DFT results

NaMgAs (space group P4/nmm), at 0.5 GPa by PBEsol (remark: without LO-TO splitting) → top zone-centre optical mode 314 cm^-1
MnFePtCo9 (space group P3m1) by MACE-MPA-0 (machine-learned potential) (remark: without LO-TO splitting) → top zone-centre optical mode 232 cm^-1
orthorhombic GeN3P (space group No. 38) by PBE (remark: without LO-TO splitting) → top zone-centre optical mode 1066 cm^-1
trigonal C4PbSi3 (space group No. 156), under uniaxial strain of -0.75% in the [11-20] direction by PBE (remark: without LO-TO splitting) → top zone-centre optical mode 881 cm^-1
trigonal cesium hafnium zirconium bromide Cs2HfZrBr6 (space group No. 164) by RPBE (remark: without LO-TO splitting) → top zone-centre optical mode 184 cm^-1
trigonal lutetium scandium oxide LuScO3 (space group No. 156) by SevenNet-0 (machine-learned potential) (remark: without LO-TO splitting) → top zone-centre optical mode 550 cm^-1
rock-salt BrCs, biaxially strained by -4.5% in the (001) plane, cell otherwise fixed by r2SCAN (remark: without LO-TO splitting) → top zone-centre optical mode 103 cm^-1 [lab value: unstrained BrCs (Pm-3m): highest zone-centre phonon = 76.39 cm⁻¹ (measured phonon dispersion)]
Na5Cl4Br (space group I4/mmm) by PBEsol (remark: without LO-TO splitting) → top zone-centre optical mode 226 cm^-1